Calculated properties

| Crystal | Symmetry | System | observed | Theory | Remark | Result |
|---|---|---|---|---|---|---|
| Au2Ge2Te5 | P-3m1 | - | - | DFT (PBE) | without LO-TO splitting | highest Γ-point phonon frequency 145 cm⁻¹ |
| ordered Cs₀.₅Rb₀.₅I | No. 166 | - | - | MACE-MPA-0 (machine-learned potential) | - | bulk modulus B0 10 GPa |
| Sn2Ge2C | Cm | In substituting for Sn (site 2 of 4), 25% In | - | AM05 | - | electronic density of states near the Fermi level (within about 0.4 eV) 0.138 states/eV per atom |
| ordered Ge₀.₇₅Sn₀.₂₅ | No. 164 | (101̄0) slab, 14.4 Å film, hydrogen-capped | - | DFT (PBEsol) | - | γ (relative to bulk and molecular H₂) 0.325 J/m^2 |
| zabuyelite (Li2CO3) | C2/c | (001) surface, 5.8 Å film | - | DFT (PBEsol) | doubtful: it includes the strain energy of another functional's geometry | γ_surf 0.33 J/m^2 |
| ordered W₀.₇₅Mo₀.₂₅O₃ | No. 99 | - | - | DFT (PBE) | - | unit-cell parameter a 5.348 Å; unit-cell edge length c 8.046 Å |
| CoNiCu₂Al₆ | No. 156 | (112̄0) slab, 4.0 Å film | - | DFT (PBEsol) | - | electronic density of states near the Fermi level (within about 0.2 eV) 0.702 states/eV per atom |
| PbAs₂O₆ | No. 162 | (112̄0) slab, 7.5 Å film | - | RPBE | doubtful: it includes the strain energy of another functional's geometry | γ_surf 0.40 J/m^2 |
| WIrO₄ | No. 65 | (010) slab, 13.4 Å film | - | DFT (PBE) | - | electronic density of states near the Fermi level (within about 0.2 eV) 0.355 states/eV per atom |
| SrAu₂O₄ | No. 88 | - | volume = 13.88 Å³/atom (diffraction) | revPBE | - | mean atomic volume 15.0 Å³/atom |
| PtNiCu₂ | No. 25 | (110) slab, 4.2 Å film | - | DFT (PBEsol) | - | workfunction 5.34 eV |
| Cu4OSe | P-43m | (110) surface, 6.6 Å film | - | r²SCAN+rVV10 | - | γ_surf 0.60 J/m^2 |
| Zr₂NbMoN₄ | No. 25 | neutral antisite zirconium on the niobium sublattice (Zr_Nb), 32-atom cell, from the pure elements | - | DFT-LDA | - | formation energy E_f -1.28 eV |
| CuSnO₂ | No. 99 | 2D sheet, 3 layers | - | PBE+D3(BJ) | - | mean distance to the closest neighbouring atom 2.025 Å; separation of the outermost nuclei along the surface normal 10.21 Å; mean interlayer d-spacing 4.329 Å |
| In2NSb | P-4m2 | As substituting for N, 1 in 8 | - | optB88-vdW | doubtful: it includes the strain energy of another functional's geometry | substitution energy -1.22 eV |
| ordered In₀.₅Al₀.₅N | No. 31 | - | - | DFT (PBE) | - | unit-cell parameter a 3.322 Å; b-axis length 5.891 Å; unit-cell edge length c 5.338 Å; calculated density 5.399 g/cc; mean distance to the closest neighbouring atom 1.962 Å; minimum interatomic distance 1.882 Å |
| ZnO (zinc oxide) | - | neutral missing zinc atom (V_Zn), 36-atom cell, Zn-rich | - | r2SCAN meta-GGA | - | formation energy E_f 6.08 eV |
| HfSnMoS₆ | - | antimony-on-tin substitution (Sb_Sn) in a sheet, 1 in 4 | - | DFT (PBE) | - | total spin moment ms of the cell 1 μB |
| IrCo2Ga3 | P4/mmm | (110) surface, 8.3 Å film | - | PET-OMat-S (machine-learned potential) | - | γ_surf 1.26 J/m^2 |
| SrH₂ (strontium hydride) | - | slab cut parallel to the (111) plane, about 10 Å thick, with Br for the outermost H | - | r2SCAN meta-GGA | - | E_vac − E_CBM 4.64 eV |
| TiSiC₂ | No. 186 | (101̄0) slab, 8.3 Å film | - | DFT (PBE) | - | E_vac − E_CBM 2.88 eV |
| HfSnS4 | Imma | - | - | DFT-LDA | - | E_form -1.09 eV per atom |
| Bi₂Sb₂SeTe₅ | No. 6 | - | - | r²SCAN+D3(BJ) | - | mean atomic volume 33.0 Å³/atom |
| Zn₂SnSiN₄ | No. 7 | - | - | DFT (PBEsol) | doubtful: it includes the strain energy of another functional's geometry | E_form -0.45 eV per atom |